With DFT (LDA), we obtain for WMoPd4 (P4/mmm) (+4.5% shear strain between [001] and [110]) a theoretical band gap of 0.0 eV.

Calculations on MgZnHg4Se6 (Cm) with DFT-HSE06 yield a theoretical band gap of 0.7 eV.

With sX-LDA, we obtain for ordered CuInSe1.75S0.25 (Imm2) a theoretical band gap of 0.8 eV.

With DFT-HSE06, we obtain for Co10Ta5V (Immm) ((001)-plane biaxial strain: +3%) a theoretical band gap of 0.0 eV.

With evGW@r2SCAN, we obtain for MgO4Sn3 (Amm2) a theoretical band gap of 1.9 eV.

Calculations on AlO (Imm2) (on the lattice of GaO) with DFT-HSE06 yield a theoretical band gap of 3.4 eV.

With DFT-HSE06, we obtain for BaBrSe (Immm) a theoretical band gap of 2.7 eV.

Experiment gives unstrained Ar (Fm-3m) a band gap of 14.2 eV (exciton series limit in absorption and reflection). With rVV10, we obtain for fcc argon (Fm-3m) ((111) in-plane biaxial strain of +1.6%, no out-of-plane cell relaxation) a theoretical band gap of 8.3 eV.

With evGW@r2SCAN, we obtain for barium hexafluorostannate (BaSnF6) (Fm-3m) ((111)-plane biaxial strain: +0.8%) a theoretical band gap of 11.9 eV.

Calculations on orthorhombic indium(III) tungstate with DFT-HSE06 yield a theoretical band gap of 6.2 eV.

With DFT-PBEsol, we obtain for GePt4Te5 (R-3m) ((11-20)-plane biaxial strain: +2.4%) a theoretical band gap of 0.0 eV.

In the lab, unstrained InSb (sphalerite, F-43m) shows a band gap of 0.17 eV (300 K, direct). Calculations on indium monoantimonide (InSb) (R3m) (constrained to the BiSb lattice) with HSEsol yield a theoretical band gap of 0.0 eV.

Calculations on HIMnO (Pmc2_1) with DFT-PBEsol yield a theoretical band gap of 1.2 eV.

Calculations on C6H16Al2Cl4N2 (P-1) ([010] axis strained uniaxially by -1%) with HSE06+D3 yield a theoretical band gap of 7.0 eV.

With HSEsol, we obtain for Ir3CuAl4 (I4/mmm) (I4/mmm order with 42% unlike pairs) a theoretical band gap of 0.0 eV.

With EV93, we obtain for Ag2InSbSe4 (Ama2) a theoretical band gap of 0.4 eV.

With DFT-HSE06, we obtain for a sheet of MgI2 a theoretical band gap of 4.6 eV.

Calculations on Bi2CaGeO6 (R3) with DFT-HSE06 yield a theoretical band gap of 4.2 eV.

In experiments on NbC0.5 (alloy, orthorhombic), the band gap is 0 eV (a metal, no gap). Calculations on niobium hemicarbide (Nb2C) (P-3m1) with HSEsol yield a theoretical band gap of 0.0 eV.

With DFT-HSE06, we obtain for double perovskite strontium aluminum tantalate ((110) in-plane biaxial strain of +1.5%, no out-of-plane cell relaxation) a theoretical band gap of 4.7 eV.

With DFT-HSE06, we obtain for Sr2NiO4 (I4/mmm) (spins ferromagnetic) a theoretical band gap of 0.0 eV.

Calculations on TaTi2O6 (P-31m) (P-31m order with 67% unlike pairs) with PBEsol+DMFT yield a theoretical band gap of 0.0 eV.

With DFT-PBEsol, we obtain for CaFeS6Sc2 (R-3) a theoretical band gap of 0.0 eV.

Calculations on C3H12AlN (R3m) (+2.4% biaxial strain in the (11-20) plane) with DD-r2SCANH yield a theoretical band gap of 8.9 eV.

With DFT-HSE06, we obtain for Ti2Fe3Al (P4/mmm) (+3% uniaxial strain along [001], other dimensions held) a theoretical band gap of 0.0 eV.

With DFT-PBEsol, we obtain for RbKH2I4 (I4) a theoretical band gap of 3.8 eV.

Calculations on Mo3Ta3W2 (Immm) with DFT-PBEsol yield a theoretical band gap of 0.0 eV.

With rVV10, we obtain for C2H3AuClN (P2_1/m) (P = 2 GPa) a theoretical band gap of 2.8 eV.

Calculations on Co7Mo6 mu phase ([0001] axis strained uniaxially by +2.4%) with v2-sregTM yield a theoretical band gap of 0.0 eV.

Calculations on GePtZr (Pnma) ((001)-plane biaxial strain: -0.5%) with DFT-PBEsol yield a theoretical band gap of 0.0 eV.

With DFT-HSE06, we obtain for Fe2Te (Cmcm) a theoretical band gap of 0.0 eV.

With WC, we obtain for Cd5S2Se3SnTe (Cm) (+4.5% [010]/[100] shear strain) a theoretical band gap of 0.0 eV.